Simulation summary

When galena (PbS) in Fm-3m (at 1.5 GPa) is calculated with r²SCAN, the volume is 26.0 Å³/atom. In experiments on PbS (Fm-3m) at ambient pressure, the volume is 25.86 Å³/atom (120 K, diffraction). When NaInSe2 in R-3m, no. 166 ((0001) plane strained biaxially by -2.4%) is calculated with SevenNet-l3i5 (machine-learned potential), the volume is 24.1 Å³/atom. Experimentally, unstrained NaInSe2 (R-3m) has a volume of 23.79 Å³/atom (diffraction).